Formula  Symmetry  System  Functional  Result  measured
chalcopyrite silver aluminium selenide  -  -  r²SCAN  atomic volume 25 Å³ per atom  volume 23.83 Å³/atom (diffraction)
ScInAlGaO₆  R3  -  PBEsol  atomic volume 11 Å³ per atom  -
CdAsP  I2₁2₁2₁  -  LDA  atomic volume 22 Å³ per atom  -
GeSi₁₁  Cm  neutral missing Si atom (site 1 of 11), supercell of 36 atoms  r²SCAN  mean outward displacement of first-shell atoms from the defect site -0.078 angstrom; maximum host-atom displacement Δr_max 0.111 angstrom  -